Calculated properties

[DFT (PBEsol)] CsGeTeS₂ (P1) (remark: without LO-TO splitting): top zone-centre optical mode = 478 cm-1
[r2SCAN meta-GGA] orthorhombic CaH₂: length of lattice vector a = 5.895 Å, unit-cell parameter b = 3.559 Å, c-axis length = 6.772 Å, ρ = 1.968 g/cm^3, mean nearest-neighbor separation = 2.290 Å, shortest Ca nearest-neighbor distance = 2.241 Å [observed: a = 5.97, b = 3.602, c = 6.834 Å (150 K, diffraction, on the paper's own axes), density 1.9 g/cm³ (298 K)]
[r2SCAN meta-GGA] CaCuGa3 (F222): density of states within about 0.4 eV of the Fermi energy = 0.320 states/eV per atom, highest Gamma-point phonon wavenumber of the calculated cell = 248.0 cm-1
[DFT (PBEsol)] Cu₂MgSiSSe₃ (Cm) (remark: without LO-TO splitting): top zone-centre optical mode = 457 cm-1
[r2SCAN+SOC] Sc2RuPd (Fm-3m): density of states within about 0.2 eV of the Fermi energy = 0.347 states/eV per atom, Fermi-surface average of v_F = 4.881 10⁵ m/s
[r2SCAN+rVV10] InZnNi₂Pt₂Sc₂ (P4̄m2): density of states within about 0.4 eV of the Fermi energy = 0.566 states/eV per atom
[HISS] Cr₂O (P3̄m1), constrained to the V₂O lattice: calculated band-gap energy = 0.00 eV
[PET-OMat-S (machine-learned potential)] Al₄PNSb₂ (Amm2): modulus of rigidity (Hill average) = 30.18 GPa, isotropic Young's modulus in the Voigt–Reuss–Hill (VRH) scheme = 78.69 GPa, Poisson's ratio (Hill) = 0.304, aggregate compressional wave velocity V_P = 5.304 km s⁻¹, aggregate shear-wave velocity V_S = 2.817 km s⁻¹, Debye characteristic temperature from elastic data = 336.3 K
[r2SCAN meta-GGA] Ti₄Si₂CN (P3̄m1): calculated band-gap energy = 0.00 eV
[r2SCAN meta-GGA] Lu₂MgSiO₆ (R3̄) (remark: without LO-TO splitting): top zone-centre optical mode = 782 cm-1
[DFT (PBEsol)] ordered CdS₀.₅Se₀.₂₅Te₀.₂₅ (Cm): enthalpy of formation = -0.53 eV atom⁻¹
[r2SCAN meta-GGA] ordered GeS₀.₅Se₁.₅ (C2) (remark: doubtful): hole effective mass m_h* harmonically averaged over directions = 0.545 mₑ
[PET-OMat-S (machine-learned potential)] Ni₅Co₂Fe (P2/m): mean atomic volume = 10.9 A^3/atom
[MACE-MPA-0 (machine-learned potential)] TiNbZn (Imm2) (remark: doubtful: it relaxed to a cell whose proportions differ from the given one's by over 8%): bulk modulus = 129 GPa
[r2SCAN+D3(BJ)] GeBiTe2Se (C2), +0.5% biaxial strain in the (001) plane: mean atomic volume = 32.5 A^3/atom
[PET-MAD-S 1.6 (machine-learned potential)] ordered Mg₃Ga₀.₅Al₀.₅ (P4/mmm): lowest zone-centre optic mode frequency (negative when imaginary) = 105.3 cm-1
[DFT (PBEsol)] Cu₂GeSeTe₂ (Cmc2₁): calculated band-gap energy = 0.00 eV
[r2SCAN+rVV10] ordered MnAl₀.₅In₀.₅ (P4/mmm): net spin moment = 1.69 μB/atom
[PET-OMat-S+D3(BJ) (machine-learned potential)] ThK₂Br₆ (P3̄1m): modulus of rigidity (Hill average) = 3.51 GPa, isotropic Young's modulus in the Voigt–Reuss–Hill (VRH) scheme = 9.29 GPa, c11 = 19.52 GPa, c12 = 7.85 GPa, c13 = 3.78 GPa, c33 = 12.28 GPa
[DFT (PBEsol)] Al₂CuRu (Fm3̄m): electron-phonon resistivity at 300 K = 10.2 uOhm cm
[r2SCAN meta-GGA] ordered Ga₀.₆Al₀.₄P₀.₆Sb₀.₄ (Imm2), -1% biaxial strain parallel to (001): mean atomic volume = 23.2 A^3/atom
[HSE06 hybrid DFT] CdO (I4/m), +3.6% uniaxial strain along [100]: calculated band-gap energy = 1.54 eV [observed: unstrained CdO (Fm-3m): optical gap 2.5 eV (direct)]
[r2SCAN meta-GGA] Pb₃S₂Se (C2/c), -2.4% biaxial strain parallel to (001): E(ε) − E(0) = 8.252 meV/atom, mean biaxial stress (tension positive) = -2.037 GPa
[EAM (force field)] AgPd₂W (P4/mmm): modulus of rigidity (Hill average) = 33.00 GPa, isotropic Young's modulus in the Voigt–Reuss–Hill (VRH) scheme = 91.14 GPa, c11 = 204.5 GPa, c12 = 74.36 GPa, c13 = 109.4 GPa, c33 = 153.2 GPa